DFT results

Within HSE06 hybrid DFT, BaNiO3 (#221) (remark: doubtful) is found to have a volume of 12 Å^3/atom. Experiment gives BaNiO3 (P63mc) a volume of 13.20 Å³/atom (diffraction). Within HSE06 hybrid DFT, InAl2B2N5 (Imm2) (+1.5% uniaxial strain along [001]) is found to have a volume of 9 Å^3/atom. Within r2SCAN+rVV10, CrGaS3 (#36) is found to have a volume of 19 Å^3/atom. Within DFT-LDA, AlBNP (#25) (+1.2% uniaxial strain along [001]) is found to have a volume of 11 Å^3/atom. hcp Ag (#194) was studied in EAM (force field), where its volume equals 17 Å^3/atom. Measurements on it find a volume of 17.81 Å³/atom (diffraction). MgGa (#187) was studied in TPSS, where its volume equals 20 Å^3/atom. As measured, MgGa (I41/a) has a volume of 19.16 Å³/atom (diffraction). Within GAM, Ag5Au (#47) is found to have a volume of 19 Å^3/atom. Within BEEF-vdW, Mg2ScZn6 (#191) is found to have a volume of 18 Å^3/atom. Within GGA-PBEsol, GeSi2 (#12) is found to have a volume of 21 Å^3/atom. Ni2AuCu (#123) was studied in HSE06 hybrid DFT (remark: doubtful), where its volume equals 13 Å^3/atom. Within r2SCAN meta-GGA, Hf5TiS6 (P-62m) (-1% biaxial strain in the (0001) plane) is found to have a volume of 17 Å^3/atom. PbSi4C4Sn (#156) was studied in r2SCAN-L, where its volume equals 15 Å^3/atom. Within vdW-DF-C09, MgZnO2 (#186) (at 6 GPa) is found to have a volume of 12 Å^3/atom. AlInSe4 (#12) was studied in optPBE-vdW, where its volume equals 26 Å^3/atom. Within MS0, LuSb2O4Cl (#123) is found to have a volume of 15 Å^3/atom. GaAl3N4 (R3m) (at 4 GPa) was studied in GGA-PBEsol, where its volume equals 10 Å^3/atom. Within Stillinger-Weber (force field), Cd4HgSSe4 (R3m) (-0.8% biaxial strain in the (0001) plane) is found to have a volume of 27 Å^3/atom. AlB2P3 (#156) (-0.75% uniaxial strain along [0001]) was studied in PET-OMat-S (machine-learned potential), where its volume equals 14 Å^3/atom. Y2Se3 (C2/m) was studied in GGA-PBEsol, where its volume equals 28 Å^3/atom. wurtsalt ZnZrN2 was studied in r2SCAN meta-GGA, where its volume equals 12 Å^3/atom. Within GGA-PBEsol, La3In2Ga (P-3m1) (-0.75% uniaxial strain along [11-20]) is found to have a volume of 28 Å^3/atom. InGa5B2N8 (R3m) was studied in r2SCAN meta-GGA, where its volume equals 11 Å^3/atom. Within GGA-PBEsol, HgTe (#216) (+1% uniaxial strain along [111]) is found to have a volume of 35 Å^3/atom. Measurements on unstrained HgTe (F-43m) find a volume of 33.50 Å³/atom (diffraction). Within DFT-LDA, MgZnC2N4 (#166) (1 + 1 superlattice) is found to have a volume of 10 Å^3/atom.